Simulation summary

CsLiF₂ (I4/mcm)
functional: HSE06
calculated smallest direct gap: 7.07 eV

Mg₃Ga₂O₄ (R3̄m), nonmagnetic calculation
functional: r2SCAN
mean atomic volume: 11.3 Å³/atom

Cu₂FeAlO₅ (P1̄)
functional: r2SCAN+U
ΔHf: -1.74 eV/atom

Ba₅Zr₂P₃ (P3m1)
functional: r2SCAN
mean atomic volume: 41.1 Å³/atom

TaMnFe₂OsGe (130) (Cmc2₁)
functional: r2SCAN+rVV10
work function φ: 3.96 eV

Co₂Ti₃N₃ (I4/mmm)
functional: r2SCAN
density: 6.28 g/cc
decomposition energy (negative if stable): 66 meV per atom
E_coh: 6.13 eV/atom
Fermi-level density of states: 0.35 per eV per atom

ZrPdSi (Pnma)
functional: r2SCAN
bulk modulus: 172 GPa

InTi₄N₅ (R3̄m)
functional: r2SCAN
mean atomic volume: 10.1 Å³/atom

PbCu₆O₈ (Fm3̄m)
functional: r2SCAN+U+rVV10
mean atomic volume: 13.1 Å³/atom

Ti₄B₂N (P2₁/m)
functional: r2SCAN
net magnetic moment μ: 0.00 μB per atom

MoGe₃P₅ (P2₁/m)
functional: r2SCAN+rVV10
net magnetic moment μ: 0.00 μB per atom

Cu₃Re₂O₁₀ (R3̄m)
functional: r2SCAN+U
remark: the magnetic order is undecided
max. atomic moment: 0.66 μB
magnetization: 0.05 T
energy by which FM order is favored over the best competing order: -17 meV per magnetic atom

Fe4Co4C (I4/mmm), (103) surface
functional: r2SCAN
work function φ: 4.42 eV

GeS₂ (Pca2₁)
functional: r2SCAN+rVV10
ΔHf: -0.07 eV/atom
observed: GeS2 (P21/c): formation enthalpy = -125 kJ/mol (at 298 K, by fluorine bomb calorimetry)

Co3FeF12 (P-1)
functional: r2SCAN+U
density: 3.30 g/cc
decomposition energy (negative if stable): 19 meV per atom

Mg2Ga2O3 (P21/m)
functional: r2SCAN
mean atomic volume: 12.0 Å³/atom

FeAl12 (Im-3)
functional: r2SCAN
net magnetic moment μ: 0.00 μB per atom

Y₁₂Fe₂Ru₃Pb (101) (Immm)
functional: r2SCAN
work function φ: 3.68 eV

Rb₂KZrSeClF₄ (I4mm)
functional: r2SCAN
mean atomic volume: 25.3 Å³/atom

AuSn₂SiAs₃ (P1)
functional: the learned potential PET-MAD, at its own relaxed structure and not DFT's
MLIP-relaxed volume: 26.46 Å³/atom
formation energy ΔEf with structures relaxed and evaluated by a machine-learned interatomic potential: 0.021 eV/atom
ML-potential decomposition energy (negative if stable, all structures relaxed with the same potential): 117 meV per atom

PtSnO (P21/c)
functional: r2SCAN+rVV10
mean atomic volume: 15.9 Å³/atom

Sc₄Sn₇Sb₄S₂₄ (C2/m)
functional: HSE06+D3
calculated smallest direct gap: 0.96 eV
calculated band gap with SOC: 0.88 eV
density: 3.93 g/cc
decomposition energy (negative if stable): 74 meV per atom

CdZr₂O₂ (103) (I4/mmm)
functional: r2SCAN
surface energy: 1.27 J/m²

Fe2Rh3Si (R-3m)
functional: r2SCAN+DMFT at 600 K with a fixed double counting
magnetic-ion contribution to the states at the poorer edge of the DMFT gap (0 if there is no gap or a wide band sets it): 0.00 %
mean persistent Fe moment (DMFT): 2.57 μB

Cu₂Ti₂O₅ (P1̄)
functional: r2SCAN
ΔHf: -2.35 eV/atom

BaCu₂S₂ (I4₁/amd)
functional: r2SCAN
bulk modulus: 42 GPa

spinel CuFeCr₄S₈
functional: spin-polarised G0W0 from HSE06
separation between the conduction band edge and the lowest unoccupied d level in G₀W₀ starting from HSE06: 0.00 eV

NiCO₃ (P6₃22)
functional: HSE06
calculated band-gap energy: 4.41 eV

K₄Sr₄PtTi₃Ru₄O₂₄ (P4̄3m)
functional: r2SCAN
net magnetic moment μ: 0.15 μB per atom

Hf3GeSi (Cmmm)
functional: r2SCAN
calculated band-gap energy: 0.00 eV

PtSbPS₄ (C2/m)
functional: r2SCAN+rVV10
ΔHf: -0.24 eV/atom

CrFeGe (Pnma)
functional: r2SCAN
ΔHf: 0.01 eV/atom